Calculated properties

At the DFT-LDA level, Sn₄Cd₂Se₃Te₃ (P2/m, no. 10) (P = 2 GPa) shows a volume of 25.9 Å³/atom. As measured, Sr2PbO4 (Pbam) has a volume of 15.47 Å³/atom (diffraction). At the revTPSS level, Sr₂PbO₄ (I4/mmm, no. 139) shows a volume of 16.6 Å³/atom. At the r2SCAN meta-GGA level, Be₂PbS₃ (P3̄m1, no. 164) shows a volume of 16.4 Å³/atom. At the PET-OMat-S (machine-learned potential) level, V₇Zn (I4/mmm, no. 139) shows a volume of 13.6 Å³/atom.